Computed values

Formula	Space group	System	expt.	Method	Remark	Result
Ta2Ru5	R-3m	-	-	PET-OMAD-S (machine-learned potential)	-	C44 28.65 GPa; Voigt-Reuss-Hill Poisson ratio ν_VRH 0.390; polycrystalline P-wave velocity 5.041 km/s; S-wave velocity of the polycrystalline material 2.139 km/s; Debye characteristic temperature from elastic data 294.6 K
urea (CH4N2O)	P-421m	at 1 GPa	CH4N2O (P-421m) at ambient pressure: refractive index = 1.484 (at 589 nm, in the basal plane, mineralogical optical data)	HSE06+BSE	-	binding energy of the lowest zero-momentum exciton 2.320 eV; energy of the first bright exciton 5.565 eV; n(589 nm) with excitonic effects 1.678
YPb2	I4_1/amd, No. 141	-	-	r2SCAN+SOC	-	calculated electronic band gap 0.00 eV
TaRhAu	I4mm	-	-	revTPSS	-	calculated electronic band gap 0.00 eV
HgTe	F-43m	-1% biaxial strain in the (110) plane	-	r2SCAN-L	-	ΔE vs. the undeformed cell 1.179 meV per atom; average of the two in-plane principal stresses (tension taken as positive) -0.561 GPa
Li2SrNb2O7	I4/mmm	-	-	SCAN	-	ΔE_f -2.88 eV atom⁻¹
Zr3SiO	Cmcm, No. 63	-	-	LDA	doubtful: it includes the strain energy of another functional's geometry	ΔE_f -1.76 eV atom⁻¹
Hg3SeTe2	I-4m2, No. 119	-	-	r²SCAN	-	lowest zone-center optical phonon frequency (negative if imaginary) 15.22 cm^-1
Cu3Si	Fm-3m, No. 225	-	-	r²SCAN	-	N(E) within ~0.2 eV of E_F 0.214 states/eV per atom; Fermi velocity averaged over the Fermi surface 11.36 10⁵ m/s; C11 160.2 GPa; C12 163.2 GPa; C44 101.6 GPa
LaCN2Cl	P2_1/m, No. 11	biaxial ε_∥ = -2.4%, (001) plane	-	vdW-DF	-	average electron effective mass 1.96 m_e
Ag7Cu	P4/mmm, No. 123	biaxial ε_∥ = +2%, (110) plane	-	HSE12s	-	calculated electronic band gap 0.00 eV
Ru2AgCu3	Amm2, No. 38	-	-	PET-OMat-S (machine-learned potential)	-	isotropic shear modulus μ (Hill approximation) 31.27 GPa; modulus of elasticity (Hill average) 88.30 GPa; Voigt-Reuss-Hill Poisson ratio ν_VRH 0.412; polycrystalline P-wave velocity 4.551 km/s; S-wave velocity of the polycrystalline material 1.762 km/s; Debye characteristic temperature from elastic data 248.2 K
PbCdSe2	P3m1, No. 156	under an applied pressure of 8 GPa	-	r²SCAN	-	directionally averaged hole effective mass (harmonic mean) 0.688 m_e
C10H10O4S2	P-1, No. 2	under an applied pressure of 6 GPa	-	rVV10	-	directionally averaged hole effective mass (harmonic mean) 1.085 m_e
Ga3PBi2	P4/mmm, No. 123	-	-	SCAN	-	N(E) within ~0.2 eV of E_F 0.422 states/eV per atom
Ru4Co5	I4/mmm, No. 139	-	-	HSE06	-	calculated electronic band gap 0.00 eV